Computed values

| Compound | Space group | System | Functional | Remark | Result | lab value |
|---|---|---|---|---|---|---|
| hexagonal Mg4Pd2GaAl | P-6m2 | - | DFT (PBEsol) | - | formation energy -0.50 eV per atom | - |
| Nb7Ni6 | R-3m | +2% uniaxial strain along [1-100], other dimensions held | PET-OMAD-S (machine-learned potential) | - | energy relative to the unstrained cell 4.591 meV/atom; uniaxial stress, positive in tension 5.117 GPa | - |
| orthorhombic Pb3O4 | Pbam | (001)-plane biaxial strain: +0.5% | DFT (PBEsol) | - | hole mass (harmonic mean over directions) 0.447 m_e; energy relative to the unstrained cell 0.214 meV/atom; mean in-plane stress, positive in tension 0.404 GPa | - |
| cubic PbO | Fm-3m | - | vdW-DF2 | - | shear modulus (Hill average) 40.11 GPa; Young's modulus (Hill average) 103.4 GPa; elastic constant C11 140.7 GPa; elastic constant C12 51.81 GPa; elastic constant C44 37.47 GPa; Poisson's ratio (Hill average) 0.288 | - |
| Ni2In-type MnFeGe | P6_3/mmc | - | DFT-LDA | doubtful: it includes the strain energy of another functional's geometry | formation energy 0.07 eV per atom | - |
| monoclinic TaWCr2C4 | C2/m | - | DFT (r2SCAN) | doubtful | volume 10.0 Å³ per atom | - |
| orthorhombic MgCdPb2O4 | Pmm2 | - | SevenNet-0+D3(BJ) (machine-learned potential) | doubtful: it relaxed to a cell whose proportions differ from the given one's by over 8% | volume 16.8 Å³ per atom | - |
| tetragonal BeZn3Te4 | I-42m | - | PET-OMAD-S+D3(BJ) (machine-learned potential) | - | formation energy -0.31 eV per atom | - |
| trigonal Ta3Si5C8 | P3m1 | - | DFT (r2SCAN) | - | formation energy -0.07 eV per atom | - |
| monoclinic KAuCl4 | P2_1/c | - | PET-OMAD-S+D3(BJ) (machine-learned potential) | - | formation energy -1.02 eV per atom | formation enthalpy -609 kJ/mol, or -1.052 eV/atom (isoperibol solution calorimetry) |
| monoclinic Tl2RuCl2Br4 | C2/m | - | hybrid DFT (HSE06) | doubtful: it includes the strain energy of another functional's geometry | formation energy -0.79 eV per atom | - |
| hexagonal ordered Mo0.5W0.5N2 | P-6m2 | (11-20)-plane biaxial strain: +2% | hybrid DFT (HSE06) | - | strain normal to the (11-20) plane -1.189 % | - |
| InAl5PAs5 | Pmm2 | - | DFT (r2SCAN) | - | volume 23.3 Å³ per atom | - |
| Nb2S2SeTe | Pm | - | r²SCAN+rVV10 | - | density of states within about 0.2 eV of the Fermi level 0.681 states/eV per atom | - |
| Li3AcAs2 | P-3m1 | - | vdW-DF-cx | doubtful: it includes the strain energy of another functional's geometry | formation energy -1.00 eV per atom | - |
| tetragonal Rb2InBr4Cl | I4mm | - | PET-OMat-S (machine-learned potential) | - | volume 40.2 Å³ per atom | - |
| tetragonal Tl2ZnSnSe4 | I-42m | - | HSE12 | - | theoretical smallest direct gap 1.329 eV; hole mass (harmonic mean over directions) 0.533 m_e | - |
| monoclinic TiNbSi4 | C2/m | +3% equibiaxial strain in (001), other strain components zero | DFT (PBEsol) | - | theoretical band gap 0.00 eV | - |
| monoclinic Hf2TiIrO8 | C2/m | (001)-plane biaxial strain: -3% | DFT (r2SCAN) | - | lattice constant a 9.121 Å; lattice constant b 6.108 Å; lattice constant c 4.887 Å; density 8.845 g/cm³; mean distance to the nearest neighbour 1.978 Å; shortest distance from Ir to its first shell of neighbours 1.971 Å | - |
| orthorhombic Cd4SeSTe2 | Aem2 | - | DFT (r2SCAN) | - | volume 30.9 Å³ per atom | - |
| tetragonal Cu2AuGaSe4 | I-42m | - | PET-MAD-S 1.6 (machine-learned potential) | - | lowest optical phonon at the zone centre (negative if imaginary) 47.91 cm⁻¹ | - |
| monoclinic C2H9N11O8 | C2/c | at 0.5 GPa | r²SCAN+D3(BJ) | without LO-TO splitting | highest zone-center phonon 3612 cm⁻¹ | - |
| NiGeO2 | P1 | at 2 GPa | PET-OMat-S (machine-learned potential) | doubtful: it relaxed to a cell whose proportions differ from the given one's by over 8% | volume 12.5 Å³ per atom | - |
| Mn5Ga2Ge | I-4m2 | - | PBEsol+DMFT | not the ground state | largest lasting moment of a d shell in the paramagnet 2.282 μB; largest instantaneous moment of a d shell 2.824 μB | - |